Task: estimate the r²SCAN result for silicon replacing arsenic (Si_As) in Cu2HfAs2 (space group P-3m1) (1 in 18).
Answer: lattice constant a 3.920 Å, lattice constant c 6.341 Å, mean distance from the doped site to its 7 nearest neighbours 2.468 Å and change in volume per atom -0.354 %

Q: What does r²SCAN give for FePt3 (space group P63/mmc)?
A: The volume is 14.7 Å³ per atom.
In the lab, FePt3 (Pm-3m) shows a volume of 14.42 Å³/atom (diffraction).

Task: estimate the r²SCAN result for the (110) WPt4 surface (space group I4/m) (4.4 Å film).
Answer: surface energy 2.35 J/m²

Q: What does r²SCAN give for Zr2TiPt2Ni (space group P21/m)?
A: The density of states within about 0.4 eV of the Fermi level is 0.706 states/eV per atom.

Q: What does PET-OMat-S (machine-learned potential) give for ScNaNb2O7 (space group C2)?
A: The shear modulus (Hill average) is 30.70 GPa, the Young's modulus (Hill average) is 82.88 GPa, the highest zone-centre vibration of the computed cell is 851.7 cm⁻¹, the Poisson's ratio (Hill average) is 0.350, the longitudinal speed of sound in a polycrystal is 6.042 km/s and the transverse speed of sound in a polycrystal is 2.905 km/s.

Task: estimate the HSE result for Nb substituting for Hf (site 1 of 2) in Hf2InC (space group R3m) (1 in 14).
Answer: density of states within about 0.4 eV of the Fermi level 0.245 states/eV per atom

Q: What does r²SCAN give for Fe8Pt7Sb (space group Fmmm) (close pair)?
A: The density of states within about 0.4 eV of the Fermi level is 0.541 states/eV per atom, the spin polarisation near the Fermi level is -47.28 %, the net spin moment of the cell is 54.19 μB, the largest spin moment on one atom is 3.234 μB and the interaction energy of the pair (negative for attraction) is 0.425 eV.

Q: What does HSE give for a (0001)-oriented film of Rh2Co (about 13 Å thick ({111} on the underlying cubic axes))?
A: The density of states within about 0.2 eV of the Fermi level is 0.587 states/eV per atom, the spin polarisation near the Fermi level is -32.21 % and the largest spin moment on one atom is 2.141 μB.

Q: What does r²SCAN give for Zr6Bi2SbO6 (space group Fmmm)?
A: The calculated band gap is 0.00 eV.

Task: estimate the HSE result for a neutral Te vacancy (site 1 of 8) in Cd7ZnTe8 (space group P3m1) (48-atom cell).
Answer: calculated widest gap near the Fermi level 1.461 eV and calculated gap between filled and empty levels 1.461 eV

Q: What does GGA-PBEsol give for CoNi2Cu5 (space group R3m)?
A: The volume is 10.9 Å³ per atom.

Q: What does PBEsol+DMFT give for rhodium replacing silicon (Rh_Si) (site 1 of 2) in β-B3Si (1 in 8)?
A: The largest lasting moment of a d shell in the paramagnet is 0.202 μB and the largest instantaneous moment of a d shell is 1.130 μB.

Task: estimate the BEEF-vdW result for BaCaCoN2 (space group C2/m).
Answer: magnetic moment 0.21 μB per atom

Task: estimate the SevenNet-l3i5 (machine-learned potential) result for Ti5PdSb2 (space group I4/mcm).
Answer: volume 18.2 Å³ per atom

Task: estimate the DSH result for silicon replacing phosphorus (Si_P) in BaMg2P2 (space group I4/mmm) (1 in 18).
Answer: calculated widest gap near the Fermi level 0.881 eV, calculated gap between filled and empty levels 0.881 eV, net spin moment of the cell 1 μB and largest spin moment on one atom 0.296 μB

Task: estimate the r²SCAN+rVV10 result for the (10-11) Pt6Zn8Al surface (space group R-3) (11.7 Å film).
Answer: surface energy 1.62 J/m²

Q: What does r²SCAN+SOC give for calcium replacing barium (Ca_Ba) (next to 3 Ba, 12 Mg and 1 Sr) in ordered Ba0.75Sr0.25Mg2 (space group P3m1) (1 in 9)?
A: The density of states within about 0.4 eV of the Fermi level is 0.736 states/eV per atom.

Q: What does mTASK give for the (101) Sr5Au4Ge surface (space group P4/mmm) (11.0 Å film) (remark: doubtful)?
A: The density of states within about 0.2 eV of the Fermi level is 0.518 states/eV per atom.

Q: What does PET-OMat-S (machine-learned potential) give for Nb2IrSi2 (space group P4/mbm)?
A: The bulk modulus is 198 GPa.

Task: estimate the HISS result for the (101) MnCo4 surface (space group I4/m) (8.7 Å film).
Answer: magnetic moment 2.33 μB per atom

Q: What does r²SCAN give for the (100) AuCu2Zn surface (space group I-4m2) (3.8 Å film)?
A: The work function is 4.64 eV.

Q: What does r²SCAN+SOC give for the (11-20) Pt3CuAl6 surface (space group P3m1) (8.4 Å film) (remark: doubtful)?
A: The density of states within about 0.2 eV of the Fermi level is 0.332 states/eV per atom.

Q: What does GGA-PBEsol give for lithium replacing copper (Li_Cu) in Cu3AsS4 (space group P-43m) (1 in 12)?
A: The density of states within about 0.4 eV of the Fermi level is 0.369 states/eV per atom.

Q: What does GGA-PBEsol give for HgPbO3 (space group R-3)?
A: The formation energy is -0.68 eV per atom.